Task: estimate the PBEsol result for SnSiO4 (space group P2_1).
Answer: calculated bandgap 2.42 eV

Q: What does r2SCAN+D3(BJ) give for BiS2 (space group P63/mmc)?
A: The E_form is 0.00 eV/atom.

Q: What does r²SCAN give for Ir2CoNi5Si8 (space group Pm) (+4.5% biaxial strain in the (001) plane, other dimensions held)?
A: The electronic DOS in a window of about ±0.4 eV centered on the Fermi energy is 0.328 states/eV per atom.

As measured, InN (F-43m) has a highest zone-centre phonon of 457 cm⁻¹ (film, Raman scattering).
Task: estimate the PBEsol result for rocksalt indium(III) nitride (remark: without LO-TO splitting).
Answer: highest optical phonon frequency at Γ 274 cm^-1

Task: estimate the PBEsol result for Y3Pd4 (space group R-3) (+4.5% uniaxial strain along [0001], other dimensions held).
Answer: electronic DOS in a window of about ±0.4 eV centered on the Fermi energy 0.533 states/eV per atom, total energy per atom referenced to zero strain 18.05 meV atom⁻¹ and uniaxial tensile stress (negative in compression) 6.125 GPa

Task: estimate the optB88-vdW result for Hf3ZrO8 (space group Amm2).
Answer: calculated lowest direct bandgap 4.475 eV

In the lab, unstrained AlN (P63mc) shows a volume of 10.43 Å³/atom (diffraction).
Task: estimate the PBE+D4 result for aluminum nitride (-1.5% biaxial strain in the (0001) plane).
Answer: volume 10.1 Å³ per atom

Task: estimate the PBE result for RuNiGeSi (space group P21/m).
Answer: volume 13.8 Å³ per atom

Q: What does LDA give for CdZnSe2 (space group P-4m2)?
A: The a-axis length is 4.066 angstrom, the cell parameter along the c axis is 5.832 angstrom, the ρ_calc is 5.783 g cm⁻³ and the average nearest-neighbour interatomic distance is 2.464 angstrom.

Q: What does PBE give for TaRuIrCo (space group Pmmm) (+1.2% uniaxial strain along [010])?
A: The volume is 14.1 Å³ per atom.

Task: estimate the PET-OMat-S (machine-learned potential) result for LaZn2Pt3 (space group Cmmm) (+0.8% uniaxial strain along [010]).
Answer: total energy per atom referenced to zero strain 0.307 meV atom⁻¹ and uniaxial tensile stress (negative in compression) 0.682 GPa

Q: What does PBEsol give for FeCoB (space group Fmmm) (+1.6% biaxial strain in the (100) plane)?
A: The net magnetic moment μ is 0.93 μB per atom.